First-principles data

compound & space group & case & expt. & method & remark & result \\
\hline
LaNi3 & R-3m & +1% biaxial strain in the (0001) plane, other dimensions held & - & PBE & doubtful & density of states within about 0.4 eV of the Fermi level 0.854 states/eV per atom \\
ordered InGa$_{0.5}$Al$_{0.5}$O$_{3}$ & P$\bar{6}$m2, hexagonal & (0001) biaxial strain, ε = +2% & - & r2SCAN & without LO-TO splitting & highest zone-center phonon frequency 754 cm-1 \\
ordered Ta$_{0.5}$Nb$_{0.5}$N & Imm2, orthorhombic & (100) biaxial strain, ε = -3% & - & PBEsol & - & longest distance from N to its first shell of neighbours 2.194 Å; strain normal to the (100) plane 2.020 % \\
Sn & I-43d & - & Sn (white tin (β, body-centred tetragonal), I41/amd): density = 7.3 g/cm³ & r2SCAN & doubtful & density 7.133 g/cm³ \\
GeSe & - & atomically thin sheet & - & r²SCAN+rVV10 & - & ionization energy 4.91 eV \\
ordered Si$_{0.5}$Ge$_{2.5}$N$_{4}$ & Pm, monoclinic & +0.75% strain applied along the [001] axis & - & r²SCAN+D3(BJ)-ATM & - & calculated smallest direct gap 3.086 eV \\
ordered Sr$_{0.5}$Ca$_{0.5}$F$_{2}$ & R$\bar{3}$m, rhombohedral & biaxially strained by +3% in the (0001) plane, cell otherwise fixed & - & GW (G0W0 from PBE) & - & calculated smallest direct gap 10.14 eV \\
ordered In$_{0.25}$Ga$_{0.75}$Sb & P$\bar{4}$m2, tetragonal & - & - & PET-MAD-S 1.6 (machine-learned potential) & - & lowest optical phonon at the zone centre (negative if imaginary) 43.84 cm⁻¹ \\
ordered Mg$_{0.5}$Cd$_{0.5}$B$_{2}$H$_{8}$ & Cmm2, orthorhombic & - & - & PET-OMat-S (machine-learned potential) & - & volume 9.3 Å³/atom \\
ZnCdGaIn3O8 & R3m & - & - & AM05 & doubtful: it includes the strain energy of another functional's geometry & formation energy -1.53 eV/atom \\
Li2SbOF5 & P31 & - & - & PBE & - & volume 11.6 Å³/atom \\
Ni$_{2}$CoRuSi$_{8}$ & P2/m, monoclinic & (001) biaxial strain, ε = -4.5% & - & PBEsol & - & density of states within about 0.4 eV of the Fermi level 0.289 states/eV per atom \\
alpha-Fe$_{2}$O$_{3}$ & - & AFM stacking of FM (10$\bar{1}$0) layers & Fe2O3 (hematite, R-3c): ordered moment = 4.9 μB (for Fe, bulk) & WC & - & largest spin moment on one atom 3.441 μB \\
wurtzite AlN & - & under +1.12% shear between [1$\bar{1}$00] and [0001] & AlN (F-43m): highest zone-centre phonon = 646 cm⁻¹ (film, infrared spectroscopic ellipsometry) & PBEsol & without LO-TO splitting & highest zone-center phonon frequency 715 cm-1 \\
Ni$_{2}$CoFe$_{2}$ & R$\bar{3}$m, rhombohedral & (0001) biaxial strain, ε = +0.75% & - & PBEsol & - & net magnetic moment 1.58 μB/atom \\
Ba2BiVO6 & P4/mmm & - & - & PBE & - & formation energy -2.17 eV/atom \\
CuAlMo$_{2}$ & Pmm2, orthorhombic & under 8 GPa & - & PBE & - & volume 14.2 Å³/atom \\
NbTiPb$_{2}$O$_{6}$ & P4/mmm, tetragonal & under 5 GPa & - & PBE & - & density of states within about 0.2 eV of the Fermi level 0.262 states/eV per atom \\
2H-SiC & - & -1% strain applied along the [0001] axis & unstrained SiC (α, wurtzite, P63mc): electron mass = 0.6 m_e & WC & - & mean electron effective mass 0.35 m_e \\
Ga$_{10}$Ni$_{2}$ScY & Pmmm, orthorhombic & - & - & PBEsol & doubtful: it includes the strain energy of another functional's geometry & formation energy -0.49 eV/atom \\
NbTiVO$_{6}$ & Cm, monoclinic & (001) biaxial strain, ε = -3% & - & MACE-MPA-0 (machine-learned potential) & - & energy relative to the unstrained cell 14.79 meV/atom; mean in-plane stress, positive in tension -6.262 GPa \\
Ge$_{5}$Si$_{9}$ & C2, monoclinic & biaxially strained by +1.6% in the (001) plane, cell otherwise fixed & - & HSE06@PBE & - & calculated band gap 1.00 eV \\
LiLaO$_{2}$ & P3m1, trigonal & - & - & RPBE & - & calculated band gap 2.34 eV \\
ordered Zn$_{2}$Ge$_{0.5}$Si$_{0.5}$O$_{4}$ & I$\bar{4}$, tetragonal & - & - & SevenNet-l3i5 (machine-learned potential) & - & bulk modulus 125 GPa \\
α-SnSe & - & +1.5% strain applied along the [010] axis & - & LDA & doubtful & mean electron effective mass 0.13 m_e \\
Ge$_{2}$Y$_{2}$Te$_{5}$ & P$\bar{3}$m1, trigonal & (0001) biaxial strain, ε = -1.5% & - & rVV10 & - & energy relative to the unstrained cell 3.370 meV/atom; mean in-plane stress, positive in tension -1.138 GPa \\
Bi$_{3}$AlO$_{6}$ & Imm2 & - & - & HSE06@PBE & - & calculated band gap 2.14 eV \\
MoZr$_{2}$Ti$_{2}$C$_{5}$ & R3m, rhombohedral & (0001) biaxial strain, ε = +3% & - & WC & - & density of states within about 0.2 eV of the Fermi level 0.291 states/eV per atom \\
MnP-type NiSi & Pnma, orthorhombic & - & volume = 12.09 Å³/atom (diffraction) & GFN1-xTB (tight binding) & doubtful: it relaxed to a cell whose proportions differ from the given one's by over 8% & volume 13.9 Å³/atom \\
anatase TiO$_{2}$ & - & (001) biaxial strain, ε = +1% & unstrained TiO2 (I41/amd): volume = 11.37 Å³/atom (298 K, diffraction) & Buckingham (force field) & - & volume 11.5 Å³/atom \\
RuPBr & P$\bar{6}$m2, hexagonal & under 1 GPa & - & LDA & doubtful & volume 17.6 Å³/atom \\
ordered In$_{0.5}$Ga$_{0.25}$Al$_{0.25}$Sb & Cm, monoclinic & - & - & r2SCAN & - & formation energy -0.24 eV/atom \\